First-principles data

With DFT-PBEsol, we obtain for rhombohedral Al1 Li1 O6 Pb1 Sn1 (R3, #146) a formation energy per atom of -1.88 eV/atom.

Measurements on Ca1 O3 Zr1 (Pnma) find a formation enthalpy of -3.682 eV/atom (powder, 298.15 K, hydrofluoric acid solution calorimetry). With MACE-MPA-0 (machine-learned potential), we obtain for orthorhombic Ca1 O3 Zr1 (Cmcm, #63) a formation energy per atom of -3.35 eV/atom.

Calculations on orthorhombic Fe3 Nb1 Ru3 Ta2 Ti3 (Cmm2, #35) with optB86b-vdW (remark: doubtful: it includes the strain energy of another functional's geometry) yield a formation energy per atom of -0.42 eV/atom.

When NiAl (Pm-3m) is measured, the formation enthalpy is -28.3 kcal/mol (CsCl type, 298 K). Calculations on B2 NiAl (Pm-3m) with SCAN (remark: doubtful: it includes the strain energy of another functional's geometry) yield a formation energy per atom of -0.79 eV/atom.